Computed values

MnRb<sub>2</sub>S<sub>2</sub> (Ibam); GGA-PBE (remark: not the ground state); largest local magnetic moment (spin contribution) 4.075 μ_B
CdMgSTe(11-20) slab (R3m), 8.6 Å slab; HSE; ionization potential (IP) 6.35 eV
cadmium sulfide (Imm2), (110) biaxial strain, ε<sub>∥</sub> = +0.75%; GGA-PBEsol; lattice parameter along the a axis 4.095 Å; b 4.155 Å; c lattice constant 5.877 Å
Ga3AlAs2Sb2 (P3m1); GGA-PBE; cell volume per atom 26.7 Å³ per atom
PtNiSi (P3m1), neutral Ni vacancy (13-fold site), 24-atom cell; DFT-LDA; electronic DOS in a window of about ±0.4 eV centered on the Fermi energy 0.364 states/eV per atom
gallium arsenide(110) slab, 10.2 Å slab; GGA-PBE; electron affinity χ 4.08 eV; vs experimental value: electron affinity = 4.07 eV (single crystal, (110) face, photoelectric threshold minus gap)
matlockite (PbFCl) (P4/nmm), (100) face, 10.2 Å slab; GLLB-SC; calculated VBM–CBM gap 6.13 eV; vs experimental value: bulk PbFCl (P4/nmm): band gap = 5.2 eV (single crystal, reflection spectroscopy)
ZnMg<sub>3</sub>O<sub>4</sub> (Pm-3m), S dopant on an O site (next to 6 Mg), 1 out of 16; GGA-PBEsol (remark: doubtful: it includes the strain energy of another functional's geometry); energy of substitution 4.86 eV
In<sub>2</sub>Au (Fm-3m); GGA-PBE; electronic DOS in a window of about ±0.2 eV centered on the Fermi energy 0.352 states/eV per atom; mean magnitude of the group velocity on the Fermi surface 11.55 10⁵ m/s
Nb<sub>2</sub>TaN<sub>3</sub>(10-10) slab (P-62m), 13.4 Å slab; r²SCAN+rVV10 (remark: doubtful: it includes the strain energy of another functional's geometry); specific surface energy 3.19 J/m2
ZnHg<sub>2</sub>S<sub>3</sub> (P3m1), neutral vacant Hg site (site 1 of 2), 24-atom simulation cell, with respect to the elemental phases; GGA-PBE; formation enthalpy 2.19 eV
Ge2SSe (P21/m), sheet, 1 layer; DFT-LDA; hole conductivity effective mass (directional harmonic mean) 0.142 m_e